| Formula | Symmetry | System | experiment | Method | Result |
|---|---|---|---|---|---|
| Ga₈AuCu₇O₁₆ | C2/m | (20-1) face | - | r²SCAN | surface energy per unit area 0.85 J m-2 |
| Pd₂NbTe₃ | P2₁/m | - | - | r²SCAN+rVV10 | volume 24.6 Å3/atom |
| L12 Pt3Ga | Pm-3m | - | formation enthalpy = -0.428 eV/atom (powder, direct synthesis calorimetry at 1373 K) | r²SCAN | heat of formation -0.46 eV/atom |
| AlLaCaO₄ | I4mm | - | - | r²SCAN+rVV10 | calculated density 5.34 g/cm³; decomposition energy ΔEd (compound minus competing phases) 35 meV per atom; cohesive energy per atom 6.63 eV/atom |
| BaSi2O5 | Cmce | - | - | HSE06 with spin-orbit coupling where it matters, at 300 K | HSE06 electron DOS mass 0.45 m0 |
| FeLi₂KO₃ | Cmcm | - | - | r²SCAN+U | heat of formation -1.84 eV/atom |
| Ti9C2N4 | P-3c1 | (0001) surface | - | GGA-PBEsol | surface energy per unit area 2.94 J m-2 |
| strontium diselenite | P-1 | - | - | r²SCAN | volume 16.1 Å3/atom |
| NiGeSb | Pbca | - | - | r²SCAN+rVV10 | volume 17.7 Å3/atom |
| Ga₅Cu₃Lu₂ | P-4m2 | - | - | r²SCAN | magnetization M 0.00 Bohr magnetons per atom |
| MgCaGeO₄ | Pnma | - | - | r²SCAN | ε_STH − ε_VBM 2.00 eV; STH binding energy 0.757 eV |
| Ta₂Te₃ | C2/m | - | - | LDA | heat of formation -0.37 eV/atom |
| Y9Sb5O5 | P4/n | - | - | r²SCAN+rVV10 | heat of formation -2.48 eV/atom |
| Zn2BeO3 | Cmc21 | - | - | r²SCAN | G-modulus 69 GPa; Young's modulus (Y) 183 GPa |
| ScAsSe | Pnma | - | - | r²SCAN | heat of formation -1.36 eV/atom |
| chalcopyrite zinc germanium phosphide | - | - | band gap = 2.2 eV | DD-r²SCANH with spin-orbit coupling | theoretical energy gap 1.88 eV |
| CdC₂O₂N₂H₆I₂ | P-1 | (010) face | - | r²SCAN+rVV10 | surface energy per unit area 0.14 J m-2 |
| Y₅Sb₄Se | Immm | (105) face | - | RPBE | adsorption energy of intact N₂ (RPBE) -0.20 eV |
| ordered Mg₀.₇₅Zn₀.₂₅S | Pm-3m | - | - | HSE | theoretical energy gap 1.19 eV |
| strontium orthogermanate | Pna2₁ | Na at an interstitial site | - | the study of a defect (r²SCAN, against HSE06's band edges) | E_f(defect) at EF = (EV + EC)/2 for the most favorable chemical potentials 0.52 eV; ΔEf of the interstitial (EF at mid-gap, μ of the pure element) -0.04 eV |
| pentatungsten trisilicide | I4/mcm | - | - | r²SCAN | magnetization M 0.00 Bohr magnetons per atom |
| Nd2MgZrO6 | P21/c | (11-3) surface | - | r²SCAN | surface energy per unit area 1.38 J m-2 |
| tetragonal potassium azide | I4/mcm | - | - | r²SCAN+rVV10, without spin-orbit coupling, at 300 K | conduction-band density of states effective mass 1.34 m0; hole density-of-states effective mass 2.37 m0 |
| Zr₈ZnN₄ | I4/m | - | - | GGA-PBEsol | volume 15.8 Å3/atom |